Within rev-vdW-DF2, NbNi4Sn in No. 216 (lattice fixed to that of ZrNi4Sn) is found to have a calculated energy band gap of 0.00 eV.
Within r2SCAN, orthorhombic BaI2 in No. 62 (biaxially strained by +4.5% in the (001) plane) is found to have a calculated energy band gap of 3.93 eV.
Within revPBE, Nb2AsP in Cm (-4.5% uniaxial strain along [100]) is found to have a calculated energy band gap of 0.00 eV.
ordered In0.5Ga0.5N in No. 156 was studied in HSEsol, where its calculated energy band gap equals 1.24 eV. In the lab, In0.5Ga0.5N (alloy, wurtzite, P63mc) shows a band gap of 1.75 eV (film, 295 K, optical absorption).
Within PW91, YTiCoNi in Pmc21 is found to have a calculated energy band gap of 0.00 eV.
Sc2GaAlO6 in Cm was studied in PBEsol, where its calculated energy band gap equals 3.80 eV.
TiW3 in No. 65 was studied in revTPSS, where its calculated energy band gap equals 0.00 eV.
A 2D sheet of ordered W0.5Mo0.5Te2 (uniaxial strain of +1.5% in the sheet plane, transverse to the shortest primitive vector, no Poisson relaxation) was studied in PBEsol, where its calculated energy band gap equals 1.12 eV.
Within PBE, Al2In2BiAs2Sb in No. 25 (-2% [010] uniaxial strain) is found to have a calculated energy band gap of 0.00 eV.
Within revPBE, PtNi3Si4 in No. 6 (under 7.5 GPa pressure) is found to have a calculated energy band gap of 0.00 eV.
ordered AlSe0.5S0.5 in No. 187 (lattice fixed to that of Ga2SeS) was studied in HSE06@PBE, where its calculated energy band gap equals 1.74 eV.
Ag6InSn in No. 123 (biaxially strained by +1% in the (100) plane) was studied in LDA (VWN), where its calculated energy band gap equals 0.00 eV.